Calculations on AuBa2IO2 (R-3m) with PBEsol yield a volume of 27.8 Å³ per atom. With vdW-DF2, we obtain for L12 CrNi3 (Pm-3m) a volume of 12.0 Å³ per atom. Calculations on As2GdNi4 (P42/mnm) with PET-OMat-S (machine-learned potential) yield a volume of 14.3 Å³ per atom. Calculations on AlPt2SbTi2 (I-42d) with HSE06 yield a volume of 18.6 Å³ per atom. Calculations on CHf4N2 (P1) with PET-OMAD-S (machine-learned potential) yield a volume of 13.3 Å³ per atom. With PBEsol, we obtain for B3C2Gd2 (Cmmm) a volume of 12.1 Å³ per atom. With MACE-MPA-0 (machine-learned potential), we obtain for Ag3Au2 (C2/m) a volume of 18.0 Å³ per atom. Calculations on CuGaPt2 (Fmmm) with r2SCAN yield a volume of 14.0 Å³ per atom. With SevenNet-0 (machine-learned potential), we obtain for Ag4Hg2S5Se3Sn2 (P1) a volume of 26.9 Å³ per atom. With r²SCAN+D3(BJ)-ATM, we obtain for AsO6SbU (Cm) a volume of 14.4 Å³ per atom. With r2SCAN, we obtain for MgMo2Ni3 (P4/mmm) a volume of 13.1 Å³ per atom. Calculations on Hg2MgZn3SSe5 (Cm) with HSE06 yield a volume of 25.1 Å³ per atom. With r2SCAN, we obtain for Al3BaGaO7 (P63) a volume of 11.9 Å³ per atom. Calculations on AlOTi3 (Cmcm) with r²SCAN+D3(BJ) yield a volume of 13.5 Å³ per atom. Calculations on BaSi2 (P6/mmm) with PBEsol yield a volume of 24.1 Å³ per atom. Experiment gives it a volume of 26.87 Å³/atom (diffraction). With MACE-MPA-0 (machine-learned potential), we obtain for IrS6Sr4 (R-3c) a volume of 24.6 Å³ per atom.